| Formula | Symmetry | Case | Theory | Theoretical smallest direct gap [eV] | experimental value |
|---|---|---|---|---|---|
| wurtzite AlN | - | at 1.5 GPa | GW (G₀W₀@PBEsol) | 5.838 | AlN (wurtzite, P63mc) at ambient pressure: band gap 6.2 eV (298 K) |
| rhombohedral MgGeN2 | R-3m | - | DFT (PBE) | 2.948 | MgGeN2 (Pna21): band gap 4.28 eV (film, optical transmittance) |
| β-SiC | - | -3% uniaxial strain along [001] | GW (G₀W₀@LDA) | 5.648 | unstrained SiC (3C, F-43m): smallest direct gap 5.8 eV (X5v-X1c critical point transition, assigned with band calculation, reflectivity) |
| hexagonal NaSrSb | P-62m | - | HSE06@PBE | 1.668 | - |